{"compound": "Pd2CuBe", "space_group": "P4/mmm", "method": "r²SCAN", "bulk modulus [GPa]": 180}
{"compound": "Li2SrAl2Sn2", "space_group": "R-3m", "method": "r²SCAN", "bulk modulus [GPa]": 43}
{"compound": "ordered ZnSe0.2S0.8", "space_group": "I-4m2", "method": "r2SCAN+rVV10", "bulk modulus [GPa]": 78}
{"compound": "TiNi2Cu", "space_group": "Pmmn", "method": "r²SCAN", "bulk modulus [GPa]": 194}
{"compound": "Sr3Cu2O5", "space_group": "Immm", "method": "r2SCAN+U", "bulk modulus [GPa]": 113}
{"compound": "NbRuB", "space_group": "Pmma", "method": "r²SCAN", "bulk modulus [GPa]": 288}
{"compound": "Sn4SeS3", "space_group": "P-1", "method": "r2SCAN+rVV10", "bulk modulus [GPa]": 32}
{"compound": "LuInO3", "space_group": "P63cm", "method": "r2SCAN+rVV10", "bulk modulus [GPa]": 170}
{"compound": "Zr2Ti3Si4", "space_group": "P21/c", "method": "r²SCAN", "bulk modulus [GPa]": 152}
{"compound": "defect chalcopyrite MnGa2S4", "method": "r2SCAN+rVV10", "bulk modulus [GPa]": 47}
{"compound": "Ta2NbB2", "space_group": "P4/mbm", "method": "r²SCAN", "bulk modulus [GPa]": 264}
{"compound": "Zr3Ag4Zn2", "space_group": "Cccm", "method": "r2SCAN+rVV10", "bulk modulus [GPa]": 119}
{"compound": "CaAl4O7", "space_group": "Pnma", "method": "r²SCAN", "bulk modulus [GPa]": 44, "experimental value": "CaAl4O7 (C2/c): bulk modulus 123 GPa (single crystal, high-pressure synchrotron single-crystal X-ray diffraction)"}
{"compound": "cinnabar (HgS)", "space_group": "P3_221", "method": "r2SCAN+rVV10", "bulk modulus [GPa]": 25, "experimental value": "bulk modulus 19.4 GPa (powder, high-pressure X-ray diffraction to 20 GPa)"}
{"compound": "La2Sb", "space_group": "I4/mmm", "method": "r2SCAN+rVV10", "bulk modulus [GPa]": 53}
{"compound": "ordered CdSe0.25S0.75", "space_group": "Pmn2_1", "method": "r2SCAN+rVV10", "bulk modulus [GPa]": 61}
{"compound": "Sc3S2", "space_group": "R-3m", "method": "r2SCAN+rVV10", "bulk modulus [GPa]": 90}
{"compound": "Ca2PbSnTe4", "space_group": "P4/mmm", "method": "r2SCAN+rVV10", "bulk modulus [GPa]": 44}
{"compound": "LaCuTeS", "space_group": "P2_1/c", "method": "r²SCAN", "bulk modulus [GPa]": 65}
{"compound": "NiAs-type TiS", "method": "GGA-PBEsol", "bulk modulus [GPa]": 155}
{"compound": "Sc4Sb3Te", "space_group": "Pm-3m", "method": "r2SCAN+rVV10", "bulk modulus [GPa]": 73}
{"compound": "InSb2Se4", "space_group": "R-3m", "method": "r2SCAN+rVV10", "bulk modulus [GPa]": 37}
{"compound": "KTb2CuSe4", "space_group": "Cmcm", "method": "r²SCAN", "bulk modulus [GPa]": 49}
{"compound": "Cu2FeF9", "space_group": "P-3m1", "method": "r2SCAN+U", "bulk modulus [GPa]": 116}
{"compound": "MgRh2Sn", "space_group": "Fm-3m", "method": "r²SCAN", "bulk modulus [GPa]": 166}
{"compound": "AgAsO2", "space_group": "C2", "method": "r²SCAN", "bulk modulus [GPa]": 48}
{"compound": "TiVGaN", "space_group": "P6_3mc", "method": "r²SCAN", "bulk modulus [GPa]": 167}
{"compound": "In3S2", "space_group": "R-3m", "method": "r2SCAN+rVV10", "bulk modulus [GPa]": 47}
{"compound": "Ti2NbHg", "space_group": "P4/mmm", "method": "r²SCAN", "bulk modulus [GPa]": 110}
{"compound": "Ca2Ge3O8", "space_group": "C2/m", "method": "r2SCAN+U", "bulk modulus [GPa]": 148}
{"compound": "Y3Te4", "space_group": "Cmmm", "method": "r²SCAN", "bulk modulus [GPa]": 46}
{"compound": "Ca3La3Au4", "space_group": "Amm2", "method": "r²SCAN", "bulk modulus [GPa]": 52}